First-principles data

When ZnSnO3 (zinc tin trioxide) (R32) (at a pressure of 5 GPa) is calculated with r2SCANh, the computed VBM–CBM gap is 2.84 eV. In experiments on ZnSnO3 (phase not stated), the band gap is 3.5 eV (1e+20 carriers per cm³).

We ran SevenNet-l3i5 (machine-learned potential) on Ru3CoAl6 (P3m1) (remark: without LO-TO splitting) and found that its highest phonon wavenumber at q = 0 (without LO–TO splitting) is 373 cm-1.

We ran DFT (LDA) on Mo2SSe2Te (P3m1) and found that its E_f is -0.68 eV atom⁻¹.

We ran HSE06@PBE on B6N5P (Cm) ((001) plane strained biaxially by +2.4%) and found that its computed VBM–CBM gap is 2.91 eV.

When ordered Ge0.2Si0.8C (I-4) (at the lattice parameters of SnSi4C5) is calculated with GLLB-SC, the harmonic average of the effective mass of holes over crystal directions is 0.465 mₑ.

We ran DFT-HSE06 on Pb2ZrTiO6 (lead zirconate titanate 50/50) (Fm-3m) (at the lattice parameters of Ba2ZrTiO6) and found that its computed VBM–CBM gap is 3.76 eV.

When Pt6TiSi2 (P-6) (at a pressure of 9 GPa) is calculated with DFT-PBEsol, the volume is 14.2 Å³/atom.

We ran DFT-r2SCAN on CsAsF6 (caesium hexafluoroarsenate) (R-3) (at the lattice parameters of RbAsF6) and found that its average electron effective mass is 0.88 mₑ.

When InGaAlSb3 (P3m1) is calculated with MS2 (remark: doubtful: the gap is so narrow that the bands may be crossed or inverted), the computed direct gap Eg,dir is 0.105 eV.

When LiFePO4 (Pnma) is calculated with DFT-HSE06 (remark: not the ground state), the computed VBM–CBM gap is 4.06 eV.

When YNbO4 (P2/c) (+0.8% biaxial strain in the (001) plane) is calculated with DFT-PBEsol, the volume is 12.1 Å³/atom. Measurements on unstrained YNbO4 (C2/c) find a volume of 12.36 Å³/atom (diffraction).

We ran optB88-vdW on ScVB4 (Pmmm) and found that its average DOS within approximately ±0.2 eV of the Fermi level is 0.205 states/eV per atom.

We ran DFT-PBEsol on RbHS (P21/m) and found that its E_f is -0.80 eV atom⁻¹. When RbHS (R-3m) is measured, the formation enthalpy is -268.2 kJ/mol, or -0.9266 eV/atom (298 K).

We ran DFT-PBE on EuZn2As2 (P-3m1) and found that its max. atomic spin moment ms is 6.578 Bohr magnetons. Measurements on it find an ordered moment of 7.33 μB (single crystal, for Eu, 4 K, single-crystal neutron diffraction).

When TiRhAl2 (I4/mmm) is calculated with SevenNet-0 (machine-learned potential) (remark: doubtful), the bulk modulus is 154 GPa.

When AlNbO4 (aluminum orthoniobate) (Pbcn) ((001) plane strained biaxially by -2.4%) is calculated with DFT-PBEsol (remark: without LO-TO splitting), the highest phonon wavenumber at q = 0 (without LO–TO splitting) is 870 cm-1.